[r2SCAN+D4] triclinic AuTeBr7 (P-1): V/N = 34 Å³ per atom
[r2SCAN+U] infinite-layer CaFeO2 (P4/mmm): magnetic moment per atom = 0.0 μB/atom
[DFT (r2SCAN)] SiO2 (I4/mmm): heat of formation = -3.0 eV atom⁻¹ [experimental value: SiO2 (phase not stated): formation enthalpy -217.7 kcal/mol (298 K, crystalline)]
[DFT (r2SCAN)] hexagonal Pd3Pt3In2Ge (palladium platinum indium germanide) (P-62m): incompressibility = 156 GPa
[r2SCAN+rVV10] triclinic Cu3InSnSe5 (copper indium tin selenide) (P1): V/N = 23 Å³ per atom
[DFT (r2SCAN)] cubic Ru-Zr-Al compound Ru2ZrAl (Fm-3m): heat of formation = -0.7 eV atom⁻¹
[G0W0@r2SCAN] Tl2PdCl4 (P4/mmm), start: r²SCAN: smallest direct quasiparticle gap from G0W0 on top of r2SCAN = 3.52 eV, offset of the smallest direct gap above the band gap in G0W0 starting from r2SCAN = 0.72 eV
[r2SCAN+rVV10] C3Cl6 (Cm): heat of formation = -0.1 eV atom⁻¹
[DFT (r2SCAN)] VMnB2 (C2/c): heat of formation = -0.6 eV atom⁻¹
[r2SCAN+U] tetragonal Bi2NiFeO6 (bismuth nickel iron oxide) (P4mm): density ρ = 8.31 g/cm3, energy relative to competing phases = 121 meV atom⁻¹, total DOS at the Fermi energy = 0.05 per eV per atom
[hybrid DFT (HSE06)] hexagonal dilithium peroxide: calculated E_gap = 4.4 eV [experimental value: optical gap 3.0 eV (powder, 295 K, UV/Vis diffuse reflectance)]
[constrained RPA (on PBEsol's bands without spin)] orthorhombic MgV2O5 (magnesium vanadium oxide) (Cmcm): cRPA Hubbard U for the frontier d bands = 2.4 eV, U_cRPA/W for the frontier d states = 2.23, ion-to-ion electron-transfer cost over the orbitals' spread due to hopping = 2.50
[DFT (r2SCAN)] CoBe4C (Cmcm) (remark: the magnetic order is undecided): magnetic moment per atom = 0.1 μB/atom
[hybrid DFT (HSE06)] rhombohedral TlSnF3 (thallium tin fluoride) (R-3): calculated Eg (direct) = 4.19 eV
[DFT (r2SCAN)] orthorhombic TiGe3 (titanium germanide) (Cmcm): density ρ = 6.58 g/cm3, energy relative to competing phases = 150 meV atom⁻¹, E_coh = 4.26 eV atom⁻¹, total DOS at the Fermi energy = 0.30 per eV per atom
[HSE06+D3] orthorhombic diamminenickel(II) iodide (Ni(NH3)2I2) (Imm2): highest magnetic moment on any atom = 1.57 Bohr magnetons, saturation magnetisation μ_0M_s = 0.00 T, energy change from FM to the most stable non-FM ordering = -71 meV per magnetic atom
[DFT (r2SCAN)] hexagonal Ti3RhC2 (titanium rhodium carbide) (P63/mmc): V/N = 12 Å³ per atom
[an optimally tuned hybrid with spin-orbit coupling] tetragonal silver tetrafluoroaurate (AgAuF4) (I4/mcm): calculated E_gap = 4.5 eV
[DFT-PBE] Cs5GdS4 (I-4): V/N = 46 Å³ per atom
[hybrid DFT (HSE06)] Ru2SiS4 (Fd-3m): calculated Eg (direct) = 0.89 eV
[DFT-PBE] beta-KBiSe2: calculated Eg (direct) = 1.47 eV [experimental value: KBiSe2 (alloy, Fm-3m): band gap 0.84 eV (diffuse reflectance)]
[DFT (r2SCAN)] tetragonal RbAuUNTe (P4/nmm): V/N = 26 Å³ per atom
[DFT-PBE] cubic AgRuF8 (silver ruthenium fluoride) (Fd-3m): heat of formation = -1.3 eV atom⁻¹
[DFT (r2SCAN)] CaTcAsH (P4/nmm) (remark: the magnetic order is undecided): highest magnetic moment on any atom = 0.63 Bohr magnetons, saturation magnetisation μ_0M_s = 0.12 T, magnitude of the spin polarization at the Fermi level = 15 %, energy change from FM to the most stable non-FM ordering = 0.3 meV per magnetic atom
[hybrid DFT (HSE06)] monoclinic Cs2KYBr6 (cesium potassium yttrium bromide) (C2/c): calculated E_gap = 5.5 eV
[PBE0] beta-scandium oxide hydroxide: magnetic moment per atom = 0.0 μB/atom
[DFT (r2SCAN)] WRuB (Cmcm), no spin: V/N = 12 Å³ per atom
[r2SCAN+rVV10] monoclinic K2Al2Ti3O10 (potassium aluminum titanium oxide) (C2/m): density ρ = 3.68 g/cm3, energy relative to competing phases = 72 meV atom⁻¹, E_coh = 6.19 eV atom⁻¹
[DFT-PBE] tetragonal cadmium(II) telluride (CdTe) (I4/m): density ρ = 4.62 g/cm3, energy relative to competing phases = 91 meV atom⁻¹, E_coh = 1.95 eV atom⁻¹ [experimental value: CdTe (ZnS type (cubic), F-43m): density 5.858 g/cm³ (powder, 301 K, X-ray diffraction); CdTe (zincblende, F-43m): cohesive energy 2.08 eV per atom]
[DFT (r2SCAN)] tetragonal Mn-Ni-Zn-Al compound Mn3Ni8ZnAl4 (P4/mmm): heat of formation = -0.5 eV atom⁻¹
[DFT (r2SCAN)] TlNbO3 (Fd-3m): magnetic moment per atom = 0.0 μB/atom
[DFT (r2SCAN)] KNaCrO4 (P-3): magnetic moment per atom = 0.0 μB/atom